Formula	Symmetry	Case	Functional	Mean atomic volume [Å³/atom]	experiment
SiC	P3m1	+1.5% strain applied along the [11-20] axis	HSE06 hybrid DFT	10.4	unstrained SiC (24-layer polytype, R3m): volume 10.37 Å³/atom (diffraction)